Computed values

ordered CdSe0.5Te0.5 (P-4m2) by DFT (PBEsol) -> volume 31.1 Å³ per atom
CdHgTe2 (P3m1) by DFT (PBE) -> volume 36.7 Å³ per atom
Ag4MnO3 (Ama2) by PBE+U -> volume 15.8 Å³ per atom
NaMg14Nb (P-6m2), -1.5% biaxial strain parallel to (11-20) by DFT (PBEsol) -> volume 21.9 Å³ per atom
Si2N2O (Cmc21) by RPBE -> volume 12.4 Å³ per atom; vs lab value: volume = 11.70 Å³/atom (diffraction)
potassium niobium oxide (Pm-3m), +2.25% biaxial strain parallel to (001) by DFT (PBEsol) -> volume 13.1 Å³ per atom; vs lab value: unstrained KNbO3 (P4mm): volume = 12.98 Å³/atom (diffraction)
LaAl2B (P6222) by DFT (PBE) -> volume 18.8 Å³ per atom
ZrVN2 (P4/mmm), +0.75% uniaxial strain along [110] by CHGNet 0.3.0 (machine-learned potential) -> volume 10.8 Å³ per atom
ordered InTe0.25Se0.5S0.25 (Fmm2), -2% biaxial strain parallel to (001) by PET-OMAD-S (machine-learned potential) -> volume 26.4 Å³ per atom
HfTi5N6 (C2/m), +1.6% uniaxial strain along [100] by DFT (PBEsol) -> volume 9.8 Å³ per atom
Ti3Hf2C2N3 (R3m), +1.2% biaxial strain parallel to (0001) by PET-OMat-S (machine-learned potential) -> volume 11.0 Å³ per atom
CrMoN2 (P3m1) by MACE-MPA-0 (machine-learned potential) -> volume 9.3 Å³ per atom